First-principles data

We ran mBEEF on a (11-20)-oriented surface of LiBaBi [P6<sub>3</sub>/mmc, No. 194] (film thickness 5.0 Å) and found that its computed smallest direct gap is 0.712 eV.
When Na2AuSn3 [P63/mmc] is calculated with r2SCAN meta-GGA, the a is 9.683 Å and the lattice parameter c is 7.549 Å. When it is measured, a = 9.585, c = 7.516 Å (single crystal, single-crystal X-ray diffraction).
We ran HISS+SOC on the (100) surface of AgBiSF2 [Cmcm] (7.6 Å film) (remark: doubtful: it includes the strain energy of another functional's geometry) and found that its γ<sub>surf</sub> is 0.13 J m-2.
When Ga6AlP3As4 [Cm] is calculated with r2SCAN meta-GGA, the computed width of the largest electronic gap close to E<sub>F</sub> is 1.382 eV and the computed gap between the highest occupied and lowest unoccupied levels is 1.382 eV.
When the (100) surface of Be4B [P4/nmm] (6.7 Å film) is calculated with rev-vdW-DF2, the mean density of states in a window of roughly ±0.2 eV centred on E<sub>F</sub> is 0.188 states/eV per atom.
We ran MACE-MPA-0 (machine-learned potential) on Fe<sub>2</sub>AsPSe<sub>2</sub> [P2<sub>1</sub>, No. 4] and found that its enthalpy of formation is -0.34 eV atom⁻¹.
We ran optPBE-vdW on a selenium dopant on an oxygen site in η-Ti<sub>3</sub>Cu<sub>3</sub>O (sublattice concentration 1/4) and found that its mean density of states in a window of roughly ±0.4 eV centred on E<sub>F</sub> is 0.974 states/eV per atom.
We ran r2SCAN meta-GGA on Sr<sub>2</sub>MgP<sub>2</sub> [Cmc2<sub>1</sub>, No. 36] and found that its incompressibility is 48 GPa.
When Sc<sub>2</sub>TiMnSi<sub>2</sub> [P-4m2, No. 115] is calculated with r2SCAN meta-GGA (remark: doubtful), the mean density of states in a window of roughly ±0.4 eV centred on E<sub>F</sub> is 0.603 states/eV per atom, the spin polarization near E<sub>F</sub> is -17.86 % and the highest spin moment of any atom is 3.181 μ_B.
When a neutral vacancy on the sodium sublattice (site 1 of 2) in ordered Na<sub>0.75</sub>Li<sub>0.25</sub>I [Cmmm, No. 65] (32-atom cell, μ<sub>i</sub> = μ<sub>i</sub>(pure element)) is calculated with DFT (PBEsol), the defect formation enthalpy ΔH<sub>f</sub> is 3.50 eV.
When a (0 1 0)-oriented surface of Zr<sub>3</sub>Pt<sub>3</sub>ZnAl<sub>2</sub> [Amm2, No. 38] (film thickness 12.2 Å) is calculated with DFT (PBEsol), the mean density of states in a window of roughly ±0.2 eV centred on E<sub>F</sub> is 0.712 states/eV per atom.
When Mn substituting for Fe (4-fold site) in CuFe4NiO8 [C2/m] (12.5% Mn) is calculated with r2SCAN+rVV10 (remark: doubtful), the total spin moment per cell is 41 μ_B and the highest spin moment of any atom is 4.072 μ_B.
We ran HSE12s on a silicon dopant on an arsenic site (12-fold site) in Ca<sub>2</sub>Mg<sub>5</sub>As<sub>3</sub>N<sub>2</sub> [I4/mmm, No. 139] (sublattice concentration 1/12) and found that its mean density of states in a window of roughly ±0.4 eV centred on E<sub>F</sub> is 0.320 states/eV per atom.
When a neutral Mn-on-W antisite in MnWO4 [P-1] (36-atom cell) is calculated with PBEsol+DMFT, the long-time d-shell moment in the paramagnet (maximum over sites) is 4.823 μ_B and the max. d-shell μ<sub>inst</sub> is 4.841 μ_B.
We ran SevenNet-l3i5 (machine-learned potential) on CrPdAgAu [Pmmm] and found that its mean atomic volume is 16.9 Å^3/atom.
When a (11-20)-oriented surface of YRh<sub>2</sub>PdGa<sub>4</sub> [R-3m, No. 166] (film thickness 4.2 Å) is calculated with r2SCAN meta-GGA, the average nearest-neighbor distance ⟨d<sub>NN</sub>⟩ is 2.532 Å, the film thickness measured between the outermost atomic centers is 2.770 Å and the shortest interatomic distance is 2.458 Å.